Computed values

[PBEsol] ordered GaAs0.8Sb0.2 (010) surface [Cm, monoclinic], 4.1 Å film: specific surface energy = 0.52 J/m^2
[r2SCAN] HfZr2CN2 (10-10) surface [P-3m1, trigonal], 11.2 Å film: theoretical electronic band gap = 0.00 eV
[r2SCAN+rVV10] GeSb2S4 [R3m, rhombohedral], neutral Sb_i defect, 28-atom cell, from the pure elements (remark: doubtful: it includes the strain energy of another functional's geometry): formation enthalpy = 2.25 eV
[MACE-MPA-0 (machine-learned potential)] Ni3Zn2Al [P4/mmm, tetragonal]: formation energy from the elements = -0.39 eV per atom
[PBE] HfTaN2 [P-6m2], (11-20) surface, 9.0 Å film: density of electronic states g(E) within roughly 0.2 eV on either side of the Fermi level = 0.465 states/eV per atom
[PBE+D3(BJ)] Janus SnSSe [P3m1, trigonal], two-dimensional crystal, 4 layers (remark: doubtful): ionization potential = 6.36 eV
[r2SCAN] NbTaTi2Si4 [Pmmm, orthorhombic]: a = 3.564 Å, lattice parameter b = 4.512 Å, cell length c = 7.513 Å
[LDA] ordered Sn0.5Ge0.25Si0.25 [Cm, monoclinic] (remark: doubtful: it includes the strain energy of another functional's geometry): formation energy from the elements = 0.16 eV per atom
[PBE] monoclinic NiTi, neutral V_Ni defect, under -1.5% of biaxial strain in the (010) plane, 24-atom cell, Ti-rich: formation enthalpy = 1.20 eV
[RPBE] SnSi3 [Fmm2], (010) surface, 9.6 Å film, hydrogen-capped: ionization potential = 4.41 eV
[PBE] sinoite (Si2N2O): a = 8.998 Å, lattice parameter b = 5.560 Å, cell length c = 4.909 Å; vs lab value: a = 8.871, b = 5.491, c = 4.85 Å (diffraction, on the paper's own axes)
[PET-MAD-S 1.6 (machine-learned potential)] ordered In0.75Ga0.25P [Pm, monoclinic]: elastic-constant Debye temperature TD = 315.0 K